1. Co2C (space group Pnnm), +1.2% [100] uniaxial strain: GGA-PBEsol volume 8.8 Å³ per atom [measured: unstrained Co2C (Pnnm): volume = 9.38 Å³/atom (diffraction)]
2. Na3TaO4 (space group C2/m): r2SCAN meta-GGA mean electronic relative permittivity 3.323, long-wavelength refractive index (mean over directions) 1.823
3. Ir2MoHf3 (space group Cmmm): mBEEF density of states within about 0.2 eV of the Fermi level 0.389 states/eV per atom
4. ordered CdSn0.5Ge0.5As2 (space group I-42m): GGA-PBEsol (remark: without LO-TO splitting) top optical phonon 257 cm⁻¹
5. BeAg2SnSe4 (space group I-4): MACE-MPA-0 (machine-learned potential) shear modulus (Hill average) 16.36 GPa, Young's modulus (Hill average) 44.05 GPa, elastic constant C11 62.79 GPa, elastic constant C12 42.11 GPa, elastic constant C13 40.43 GPa, elastic constant C33 58.87 GPa
6. ZnTi5 (space group P4/mmm): r2SCAN meta-GGA volume 16.7 Å³ per atom
7. Cs2Al2P2S (space group C2/m), +2% biaxial strain in the (001) plane, other dimensions held: TASK calculated smallest direct gap 3.257 eV
8. ScTe (space group P63/mmc), +0.8% isotropic strain within the (0001) plane: r2SCAN meta-GGA lattice constant a 4.164 Å, lattice constant c 13.63 Å, density 5.597 g/cm³, mean distance to the nearest neighbour 2.925 Å, shortest distance from Te to its first shell of neighbours 2.903 Å, longest distance from Te to its first shell of neighbours 2.992 Å [measured: unstrained ScTe (P63/mmc): a = 4.097, c = 13.602 Å (293 K, diffraction); unstrained ScTe (hexagonal, P63/mmc): density = 5.65 g/cm³ (298 K)]
9. ordered CaMnRhAs1.5P0.5 (space group C2): optB86b-vdW (remark: doubtful: it includes the strain energy of another functional's geometry) energy of formation -0.70 eV per atom
10. RhAlTi2 (space group P4/mmm): MS2 (remark: doubtful: it includes the strain energy of another functional's geometry) energy of formation -0.56 eV per atom
11. ZrScN (space group P3m1): r2SCAN-L volume 16.2 Å³ per atom
12. SrCaPd2Au8 (space group Imm2): GGA-PBEsol density 13.35 g/cm³, mean distance to the nearest neighbour 2.813 Å, lattice constant a 5.502 Å, lattice constant b 9.060 Å, lattice constant c 9.559 Å, mean distance from Sr to its 18 nearest neighbours 3.449 Å
13. ZrMo2CN2 (space group Imm2): r2SCAN+rVV10 density of states within about 0.2 eV of the Fermi level 0.393 states/eV per atom
14. scheelite-type VLuO4 (space group I41/a), at p = 5 GPa: HSE12s volume 10.9 Å³ per atom [measured: VLuO4 (I41/amd) at ambient pressure: volume = 12.80 Å³/atom (298 K, diffraction)]
15. CaBa2Te3 (space group P-3m1): DFT-LDA elastic Debye temperature 201.2 K
16. Ta2TiC2 (space group Immm): WC volume 12.6 Å³ per atom